DFT results

DFT (PBEsol) gives GeTaW [I4mm] a product of resistivity and electron mean free path, averaged over directions of 8.342 10⁻¹⁶ Ω m², a ρλ figure of merit for basal-plane transport of 10.50 10⁻¹⁶ Ω m², a ρλ along the c-axis of 5.910 10⁻¹⁶ Ω m², an isotropic Poisson ratio (VRH) of 0.338, an isotropic aggregate VP of 4.668 km s⁻¹ and an isotropic aggregate VS of 2.309 km s⁻¹.

DFT (PBEsol) predicts that AlBaHSi [Cm] (remark: doubtful) has a cell length a of 7.446 angstrom, a lattice parameter b of 4.301 angstrom and an avg. NN distance rNN of 2.140 angstrom.

DFT (LDA) gives zinc-blende ZnSe [F-43m] a calculated Eg (direct) of 1.292 eV. In experiments on it, the band gap is 2.7 eV (p-type).

DFT (PBEsol) predicts that bcc vanadium metal has a cell length a of 2.958 angstrom, a mass per unit volume of 6.536 g/cm3, an avg. NN distance rNN of 2.562 angstrom, a shortest bond length from V to its first coordination sphere of 2.562 angstrom and a maximum distance from V to its first-shell neighbors of 2.562 angstrom. Measurements on V (Im-3m) find a = 3.028 Å (bcc) and a density of 5.96 g/cm³ (bcc, 293 K).

DFT (PBEsol) gives In2AlP3 [I-4m2] a G_VRH of 35.90 GPa, a polycrystalline Young's modulus (Hill) of 92.53 GPa, a C11 of 129.6 GPa, a C12 of 33.77 GPa and a C13 of 57.18 GPa.

DFT (PBEsol) predicts that hafnium silicon selenide (HfSiSe) [P4/nmm] has a ΔHf of -1.09 eV atom⁻¹.

PW91 gives WC-type molybdenum monophosphide (uniaxial strain ε = +1.6% along [0001]) a V/N of 14.8 Å³ per atom. When unstrained MoP (P-6m2) is measured, the volume is 14.35 Å³/atom (diffraction).

PET-OMAD-S (machine-learned potential) gives HgMg2S3 [P3m1] a bulk modulus B0 of 57 GPa.

WC gives AlHf2 [I4/mcm] a D(E) averaged from about 0.2 eV below to about 0.2 eV above EF of 1.015 states/eV per atom.

DFT (PBEsol) gives MgS2TeZn2 [P3m1] a bulk modulus B0 of 59 GPa.

DFT (PBEsol) predicts that O3-NaO2Rh [R-3m] (ε_biax = +2% in the (11-20) plane) has a c of 15.58 angstrom, a mass per unit volume of 5.917 g/cm3, an avg. NN distance rNN of 2.149 angstrom, a shortest bond length from Rh to its first coordination sphere of 2.066 angstrom, a maximum distance from Rh to its first-shell neighbors of 2.082 angstrom and an out-of-plane strain normal to (11-20) of -1.183 %. In the lab, unstrained NaO2Rh (R-3m) shows a = 3.097, c = 15.527 Å (diffraction).

DFT (PBEsol) gives cubic gallium(III) arsenide (remark: without LO-TO splitting) a highest-frequency Γ mode without LO–TO splitting of 263 cm^-1. Measurements on GaAs (F-43m) find a highest zone-centre phonon of 268.2 cm⁻¹ (far-infrared ellipsometry).

DFT (PBEsol) predicts that Ni3Si [Pm-3m] (-2.4% uniaxial strain along [110], other dimensions held) (remark: doubtful) has a room-temperature resistivity of 32.0 μΩ cm. Experimentally, unstrained Ni3Si (Pm-3m) has a resistivity of 93 μΩ cm (293 K).

DFT (r2SCAN) gives NbSiAs [P4/nmm] a V/N of 16.2 Å³ per atom. As measured, it has a volume of 16.04 Å³/atom (diffraction).

PET-OMAD-S (machine-learned potential) gives w-boron nitride a G_VRH of 359.4 GPa, a polycrystalline Young's modulus (Hill) of 812.1 GPa, a C11 of 879.0 GPa, a C12 of 162.0 GPa, a C13 of 50.46 GPa and a C33 of 1007 GPa. Experiment gives BN (hexagonal, P63/mmc) a Young's modulus of 85.91 GPa (ceramic, 296 K, hot-pressed, anisotropic, parallel direction). Experiment gives BN (zincblende, F-43m) a shear modulus of 399 GPa (single crystal, Brillouin scattering).

DFT (PBEsol) gives rock-salt hafnium mononitride a frequency of the highest optical mode at Γ in the computed cell of 515.1 cm^-1, an isotropic Poisson ratio (VRH) of 0.254, an isotropic aggregate VP of 6.090 km s⁻¹, an isotropic aggregate VS of 3.495 km s⁻¹ and a ΘD (elastic) of 514.9 K. When it is measured, the Poisson's ratio is 0.25 (cubic) and the Debye temperature is 421 K (calorimetric).